Within LDA, a Cr dopant on a Co site in FeCoC2O6 (R-3) (substituted fraction x = 1/4) is found to have a lattice constant a of 4.598 Å, a lattice constant c of 14.33 Å, a mean distance from the doped site to its 6 nearest neighbours of 1.980 Å and a change in volume per atom of -0.155 %. Pt2GeSi (Pmma) was studied in PBEsol, where its lattice constant a equals 4.898 Å, its lattice constant b equals 4.902 Å and its lattice constant c equals 5.008 Å. CrPS4 (C2/m) was studied in r2SCAN+rVV10, where its lattice constant a equals 10.88 Å, its lattice constant b equals 7.269 Å and its lattice constant c equals 6.153 Å. Experiment gives it a = 10.857, b = 7.248, c = 6.142 Å (powder X-ray diffraction, on the paper's own axes). N substituting for O (site 1 of 3) in ScLuAl2O6 (P-3m1) (1 in 18) was studied in r2SCAN, where its lattice constant a equals 3.296 Å, its lattice constant c equals 11.58 Å, its mean distance from the doped site to its nearest neighbour equals 1.869 Å and its change in volume per atom equals 0.742 %. Within r2SCAN, a Cu dopant on a Ni site (9-fold site) in YNiAl (P31m) (substituted fraction x = 1/9) (remark: doubtful: the k-mesh, or the interpolation on it, may be too coarse) is found to have a lattice constant a of 7.052 Å and a lattice constant c of 3.795 Å. WHfSe2Te2 (P-6m2) was studied in r2SCAN+D3(BJ), where its lattice constant a equals 3.538 Å and its lattice constant c equals 13.72 Å. BiAsO4 (I41/a) was studied in PBEsol, where its lattice constant a equals 5.106 Å, its lattice constant c equals 11.66 Å, its density equals 7.601 g/cm³, its mean distance to the nearest neighbour equals 1.840 Å and its shortest distance between two atoms equals 1.726 Å. Experiment gives it a = 5.08, c = 11.7 Å (tetragonal) and a density of 7.64 g/cm³ (tetrarooseveltite, scheelite type, from X-ray cell). MnFeNi (P3m1) was studied in PBEsol, where its lattice constant a equals 2.428 Å, its lattice constant c equals 5.980 Å, its density equals 9.219 g/cm³, its mean distance to the nearest neighbour equals 2.368 Å and its shortest distance between two atoms equals 2.338 Å. Hf2SnSiO8 (Immm) was studied in PBE, where its lattice constant a equals 6.207 Å, its lattice constant b equals 6.656 Å, its lattice constant c equals 6.662 Å, its density equals 7.624 g/cm³, its mean distance to the nearest neighbour equals 1.924 Å and its mean distance from Si to its 6 nearest neighbours equals 1.860 Å. Within PBE+D3(BJ), InGa3Te4 (P3m1) is found to have a lattice constant a of 4.135 Å and a lattice constant c of 16.73 Å. SnSi5C6 (P3m1) was studied in PBE, where its lattice constant a equals 3.177 Å and its lattice constant c equals 15.67 Å. InGa4Sb5 (R3m) was studied in PBEsol, where its lattice constant a equals 4.383 Å, its lattice constant c equals 53.67 Å, its density equals 5.593 g/cm³, its mean distance to the nearest neighbour equals 2.660 Å and its shortest distance between two atoms equals 2.641 Å. Within PBEsol, AlGaP2Se8 (C2) is found to have a lattice constant a of 8.807 Å, a lattice constant b of 8.312 Å, a lattice constant c of 8.141 Å and a β of the conventional cell of 90.11 °. TiWPd2Si4 (P4/mmm) was studied in PBEsol, where its lattice constant a equals 4.140 Å and its lattice constant c equals 6.451 Å. Within PBEsol, wurtzite AlSb (P63mc) is found to have a lattice constant a of 4.349 Å, a lattice constant c of 7.161 Å, a density of 4.212 g/cm³, a mean distance to the nearest neighbour of 2.668 Å and a shortest distance between two atoms of 2.668 Å. Measurements on AlSb (F-43m) find a density of 4.26 g/cm³ (300 K). Within PBEsol, Cu2O (Pn-3m) is found to have a lattice constant a of 4.224 Å, a density of 6.304 g/cm³, a mean distance to the nearest neighbour of 1.829 Å and a shortest distance between two atoms of 1.829 Å. When it is measured, a = 4.27 Å (cuprite, 299 K) and the density is 6.1047 g/cm³ (cuprite, 299 K, X-ray density). Within PBE, zinc-blende AlAs (F-43m) is found to have a lattice constant a of 5.736 Å. In the lab, it shows a = 5.66 Å (298 K). Within PBE, N substituting for O in ZrO2 (Ccce) (under -3.6% of biaxial strain in the (110) plane, 6.25% N) is found to have a lattice constant a of 4.939 Å, a lattice constant b of 5.226 Å, a lattice constant c of 5.090 Å, a mean distance from the doped site to its 10 nearest neighbours of 2.428 Å and a change in volume per atom of 0.561 %. Within r2SCAN, a F dopant on a C site (next to 3 Mo and 3 Ti) in TiMo3CN3 (P3m1) (16.7% F substitution) is found to have a lattice constant a of 2.879 Å, a lattice constant c of 22.59 Å, a mean distance from the doped site to its 6 nearest neighbours of 2.309 Å and a change in volume per atom of 0.458 %. A Ga dopant on a Sn site in PbCl2-type SnCl2 (substituted fraction x = 1/8) was studied in rev-vdW-DF2, where its lattice constant a equals 7.813 Å, its lattice constant b equals 4.302 Å, its lattice constant c equals 9.174 Å, its mean distance from the doped site to its 7 nearest neighbours equals 2.869 Å and its change in volume per atom equals -0.848 %. IrCuAl4 (I422) was studied in PBEsol, where its lattice constant a equals 6.030 Å, its lattice constant c equals 4.948 Å, its density equals 6.713 g/cm³, its mean distance to the nearest neighbour equals 2.544 Å and its mean distance from Ir to its 10 nearest neighbours equals 2.558 Å. Within PBEsol, a Ge dopant on a N site (site 2 of 4) in α-Si3N4 (substituted fraction x = 1/16) is found to have a lattice constant a of 8.075 Å, a lattice constant c of 5.538 Å, a mean distance from the doped site to its 3 nearest neighbours of 2.168 Å and a change in volume per atom of 6.016 %. Within PBEsol, a P dopant on a Te site in Cd2SeTe (P3m1) (substituted fraction x = 1/9) is found to have a lattice constant a of 4.401 Å, a lattice constant c of 7.284 Å, a mean distance from the doped site to its 4 nearest neighbours of 2.486 Å and a change in volume per atom of -2.006 %. ScAuGa (P63mc) was studied in PBE, where its lattice constant a equals 4.450 Å, its lattice constant c equals 6.519 Å, its density equals 9.256 g/cm³, its mean distance to the nearest neighbour equals 2.710 Å and its shortest distance between two atoms equals 2.583 Å.